Computed values

## trigonal HfTeSe [P3m1]
r²SCAN+rVV10 results
N(E) within ~0.2 eV of E_F: 0.116 states/eV per atom

## monoclinic bismuth gallium nitride (BiGa2N3) [Cm]
HSE06@PBE results
computed band gap: 1.2 eV

## orthorhombic InGaS2Te [Imm2]
PBEsol results
cell volume per atom: 28 Å3/atom

## trigonal Zr2Si4C3Ge3 [P3m1]
PET-OMAD-S (machine-learned potential) results
remark: without LO-TO splitting
highest optical phonon frequency at Γ: 712 cm⁻¹

## trirutile CoTa2O6
SCAN results
magnetization M: 0.3 μB per atom

## monoclinic titanium vanadium oxide (TiV3O8) [Cm], (001)-plane biaxial strain: -3.6%, cell clamped out of plane
PET-OMat-S (machine-learned potential) results
E_strain: 42.51 meV/atom
half-trace of the in-plane stress tensor (compression negative): -17.20 GPa

## PbZrO3 [Amm2], +0.75% uniaxial strain along [010]
PET-OMat-S (machine-learned potential) results
E_strain: 0.476 meV/atom
axial stress under uniaxial loading (tensile positive): 1.311 GPa

## PtCu4 [R-3m]
MS2 results
N(E) within ~0.2 eV of E_F: 0.339 states/eV per atom

## orthorhombic NaZnHBr2 [Pmmm], at a pressure of 5 GPa
MACE-MPA-0 (machine-learned potential) results
cell volume per atom: 18 Å3/atom

## trigonal ordered Hg0.375Zn0.625S [P3m1]
PW91 results
electron effective mass m*: 0.09 m_0

## rock-salt LiBr
PBEsol results
B_0: 29 GPa
observed: bulk modulus = 23.8 GPa (rocksalt, 293 K)

## ordered W0.5Mo0.5O3, nanosheet
HSE06 results
remark: doubtful
VBM depth below vacuum: 9.2 eV

## trigonal AlB3N4 [P3m1], -1% biaxial strain parallel to (11-20)
PBE results
E_strain: 3.942 meV/atom
half-trace of the in-plane stress tensor (compression negative): -8.002 GPa

## monoclinic Mg10GeBi [C2]
vdW-DF-C09 results
cell volume per atom: 23 Å3/atom

## LiBiSn2O6 [R3], at 6 GPa
PBE results
electron effective mass m*: 0.93 m_0

## cubic cobalt tin fluoride (CoSnF6) [Fm-3m]
r²SCAN results
ρ: 3.837 g/cm3
average nearest-neighbor distance ⟨d_NN⟩: 1.973 Å
cell length a: 7.963 Å
average Sn-site bond length (6 nearest neighbors): 1.967 Å

## orthorhombic indium oxide (In2O3) [Pnma]
optB88-vdW results
remark: doubtful: it includes the strain energy of another functional's geometry
total energy with respect to the Pbca structure: 179.6 meV/atom

## trigonal ordered MoSe1.5Te0.5 [P3m1], +1% biaxial strain parallel to (0001)
PBE0@PBE results
computed lowest direct bandgap: 2.240 eV
observed: MoSe1.5Te0.5 (alloy, P63/mmc): optical gap = 1.42 eV (1 layer, photoluminescence peak)

## ZrTiO4 [Cm], +0.8% uniaxial strain along [010]
PBEsol results
cell length a: 12.76 Å
lattice constant b: 3.896 Å
cell length c: 6.759 Å
ρ: 4.196 g/cm3
average nearest-neighbor distance ⟨d_NN⟩: 1.914 Å
minimum first-shell distance around O: 1.741 Å
observed: unstrained ZrTiO4 (orthorhombic, Pbcn): density = 5.06 g/cm³

## tetragonal Bi2O2Se [I4/mmm], at a pressure of 1.5 GPa
PBEsol results
reciprocal of the direction-averaged inverse hole effective mass: 0.478 m_0
observed: Bi2O2Se (I4/mmm) at ambient pressure: hole mass = 2.41 m_e (single crystal, longitudinal, ARPES)

## tetragonal ZrAl3 intermetallic [I4/mmm], at the lattice parameters of TiAl3
PET-OMAD-S (machine-learned potential) results
lowest ω_opt(Γ) (< 0 if imaginary): 158.0 cm⁻¹

## trigonal indium gallium arsenide (InGa2As3) [P3m1], +0.8% biaxial strain parallel to (10-10)
PBEsol+D4 results
E_strain: 1.178 meV/atom
half-trace of the in-plane stress tensor (compression negative): 1.004 GPa

## rhombohedral manganese cobalt sulfide (Mn3Co3S8) [R-3m]
LDA results
magnetization M: 0.4 μB per atom

## tetragonal lead titanium ruthenium oxide (Pb2TiRuO6) [P4/mmm]
HSE06 results
remark: doubtful
maximum local spin moment: 1.111 Bohr magnetons